Benchmark for VRu2Ga (Fm-3m)

Lattice constant a: calculated: r2SCAN 5.973 Å | lab: 5.994 Å (powder X-ray diffraction); 5.989 Å